{"compound": "In4Co", "space_group": "Ibam, #72", "method": "PBEsol+DMFT", "maximum dynamically screened moment of a d shell in the paramagnetic state [μ_B]": 0.155, "maximum short-time (τ = 0) d-shell moment [μ_B]": 1.377, "quasiparticle mass renormalization": 1.218}
{"compound": "NbCoCu4", "space_group": "F-43m, #216", "system": "+3% biaxial strain in the (001) plane, other dimensions held", "method": "BEEF-vdW", "remark": "doubtful: the average over energy may be far from the value at the Fermi level itself, and can even change the other way", "D(E) averaged from about 0.2 eV below to about 0.2 eV above EF [states/eV per atom]": 0.414}
{"compound": "PbSnCdSe3", "space_group": "I4mm, #107", "system": "on the lattice of PbSnZnSe3", "method": "r2SCAN+SOC", "D(E) averaged from about 0.2 eV below to about 0.2 eV above EF [states/eV per atom]": 0.053}
{"compound": "HfZr2O", "space_group": "C2, #5", "system": "at 3 GPa", "method": "r2SCAN", "atomic volume [Å3/atom]": 17.3}
{"compound": "Ga3AlPAs3", "space_group": "P3m1", "method": "GFN1-xTB (tight binding)", "atomic volume [Å3/atom]": 23.0}
{"compound": "BaMgF4", "space_group": "Cmcm, #63", "system": "+2% uniaxial strain along [010]", "method": "SCAN0", "calculated Eg (direct) [eV]": 10.35, "experimental value": "unstrained BaMgF4 (Cmc21): optical gap = 9.5 eV (absorption onset from transmission and excitation spectra)"}
{"compound": "MgSr", "space_group": "Pm-3m, #221", "method": "HSE12+SOC", "remark": "doubtful", "Poisson's ratio νH in the Hill approximation": 0.260}
{"compound": "LaPtSbO6", "space_group": "P-31c, #163", "method": "PBEsol", "electron effective mass m* [mₑ]": 2.67}
{"compound": "Y2Sc2BiSe3", "space_group": "Cmmm", "method": "WC", "remark": "doubtful: it includes the strain energy of another functional's geometry", "formation energy [eV per atom]": -1.51}
{"compound": "VHg", "space_group": "P21/m, #11", "method": "LDA+SOC", "D(E) averaged from about 0.2 eV below to about 0.2 eV above EF [states/eV per atom]": 1.054}
{"compound": "CaC4O4", "space_group": "I41/amd", "method": "HSE06+BSE", "binding energy E_bind of the lowest momentum-direct exciton [eV]": 2.646, "E_opt (first bright exciton) [eV]": 4.462, "RI at 589 nm (incl. excitons)": 1.814}
{"compound": "Cu3In", "space_group": "Fm-3m, #225", "method": "PET-MAD-S 1.6 (machine-learned potential)", "formation energy [eV per atom]": 0.03}
{"compound": "Hf6NO", "space_group": "R-3, #148", "system": "at 1.5 GPa", "method": "PBEsol", "D(E) averaged from about 0.2 eV below to about 0.2 eV above EF [states/eV per atom]": 0.502}
{"compound": "C6H5NO2", "space_group": "P-1, #2", "system": "at 2 GPa", "method": "M06-SX", "calculated Eg (direct) [eV]": 4.681}
{"compound": "CsCuAs", "space_group": "C2/m", "system": "-1% biaxial strain in the (100) plane", "method": "HSE12s", "remark": "doubtful: the k-mesh, or the interpolation on it, may be too coarse", "total energy per atom referenced to zero strain [meV atom⁻¹]": 1.330, "mean in-plane stress σ∥ (positive = tensile) [GPa]": -0.647}
{"compound": "Mo5CrN6", "space_group": "C2/m, #12", "method": "PBEsol", "formation energy [eV per atom]": -0.36}